First-principles data

At the HSE06 hybrid DFT level, Ag2ZnAsS4 (space group I-42m) shows a density of states within about 0.2 eV of the Fermi level of 0.284 states/eV per atom.
At the rSCAN level, GaAlNP (space group P3m1, trigonal) (uniaxial [11-20] strain of -0.75%) (remark: doubtful: the cell isn't fully relaxed) shows a volume of 15 Å³ per atom.
Measurements on Na2AgAs (C2221) find a volume of 22.60 Å³/atom (diffraction). At the r2SCAN meta-GGA level, Na₂AgAs (space group Cmcm, orthorhombic) shows a volume of 23 Å³ per atom.
According to r2SCAN+rVV10, ZrPtS₃Te (space group P3m1, trigonal) has a density of states within about 0.2 eV of the Fermi level of 0.183 states/eV per atom.